DFT results

## ordered In₀.₅Ga₀.₅S₀.₅Se₀.₅ in C2/m
rVV10 results
bulk modulus: 27 GPa

## CoPt3Si8 in Cmmm
HSE results
volume per atom: 14.9 Å3/atom

## Ti₃Bi in Pm-3n
r²SCAN results
heat of formation: -0.16 eV atom⁻¹

## ordered Na₀.₅Li₀.₅NbO₂ in P-3m1, m/n superlattice, m = 1, n = 1
RPA@r2SCAN results
remark: doubtful: it includes the strain energy of another functional's geometry
heat of formation: -2.50 eV atom⁻¹

## TiZrAg in I4mm
PET-OMat-S (machine-learned potential) results
heat of formation: -0.09 eV atom⁻¹

## MnInNO in Pmc21, on the lattice of MgInNO
PBEsol+DMFT results
largest paramagnetic-state d-shell local moment at long times: 4.736 μ_B
maximum equal-time d-shell moment: 4.764 μ_B

## TaW₂N₃ in P4/mmm
MACE-MPA-0 (machine-learned potential) results
remark: without LO-TO splitting
highest optical phonon frequency at Γ: 402 cm^-1

## SbAsOS₂ in Cmc2₁
HSE06+D3(BJ) results
volume per atom: 20.0 Å3/atom

## cotunnite HfO2 in Pnma
r2SCAN+D3(BJ) results
calculated electronic band gap: 3.98 eV
expt.: HfO2 (amorphous): band gap = 5.7 eV (electron energy loss spectroscopy)

## SrYIr₄ in F-43m
r²SCAN results
calculated electronic band gap: 0.00 eV

## 3R-NbSe2 in R3m, -0.5% uniaxial strain along [11-20]
r2SCAN+D3(BJ) results
volume per atom: 22.0 Å3/atom
expt.: unstrained NbSe2 (R3m): volume = 21.62 Å³/atom (diffraction)

## zinc-blende gallium mononitride in F-43m, +2% biaxial strain parallel to (110)
BEEF-vdW results
volume per atom: 12.3 Å3/atom
expt.: unstrained GaN (P63mc): volume = 11.52 Å³/atom (diffraction)